First-principles data

* β-sodium disulfide: rVV10 cell volume per atom 22 Å3/atom [expt.: Na2S2 (R-3m): volume 26.23 Å³/atom (diffraction)]
* C15b ZrNi5: DFT (r2SCAN) cell volume per atom 12 Å3/atom
* trippkeite (copper(II) metaarsenite): DFT (r2SCAN) cell volume per atom 15 Å3/atom [expt.: volume 14.69 Å³/atom (diffraction)]
* NdScO3 (neodymium scandate) [#62]: PBE+D3 cell volume per atom 13 Å3/atom [expt.: volume 12.91 Å³/atom (diffraction)]
* alpha-manganese arsenide: PBE0 cell volume per atom 19 Å3/atom [expt.: MnAs (Pnma): volume 16.73 Å³/atom (diffraction)]
* NaCl-type yttrium monosulfide: revPBE+D3 cell volume per atom 20 Å3/atom [expt.: volume 20.65 Å³/atom (diffraction)]
* double perovskite strontium aluminum niobate: r2SCANh cell volume per atom 12 Å3/atom
* Magnéli phase violet tungsten oxide: revPBE cell volume per atom 14 Å3/atom [expt.: volume 13.13 Å³/atom (diffraction)]
* rocksalt cobalt(II) oxide: rVV10 cell volume per atom 9 Å3/atom [expt.: volume 9.68 Å³/atom (diffraction)]
* SrZrO3 [Pnma]: optB86b-vdW cell volume per atom 14 Å3/atom [expt.: volume 13.79 Å³/atom (diffraction)]
* CaSiN2 (calcium silicon nitride) [#61]: r2SCAN-L cell volume per atom 12 Å3/atom [expt.: volume 12.11 Å³/atom (150 K, diffraction)]
* Tl2O (thallium(I) oxide) [#166]: PET-OMATPES (a learned potential that was trained on r2SCAN), at its own relaxed structure and not DFT's cell volume per atom 24 Å3/atom [expt.: volume 22.51 Å³/atom (diffraction)]
* zincblende zinc selenide: rev-vdW-DF2 cell volume per atom 23 Å3/atom [expt.: volume 22.55 Å³/atom (diffraction)]
* A15 Nb3Pb [Pm-3n]: DFT (r2SCAN) cell volume per atom 19 Å3/atom [expt.: volume 18.30 Å³/atom (diffraction)]
* hcp magnesium: r2SCAN+D4 cell volume per atom 22 Å3/atom [expt.: volume 23.24 Å³/atom (diffraction)]
* AuCu3-type uranium trialuminide: rVV10 cell volume per atom 20 Å3/atom [expt.: volume 19.23 Å³/atom (diffraction)]